Q: What does DFT (PBEsol) give for B20 ruthenium monosilicide (+2.4% uniaxial strain along [110], other dimensions held)?
A: The calculated band-gap energy is 0.17 eV.
When unstrained RuSi (P213) is measured, the band gap is 0.31 eV (activated resistivity).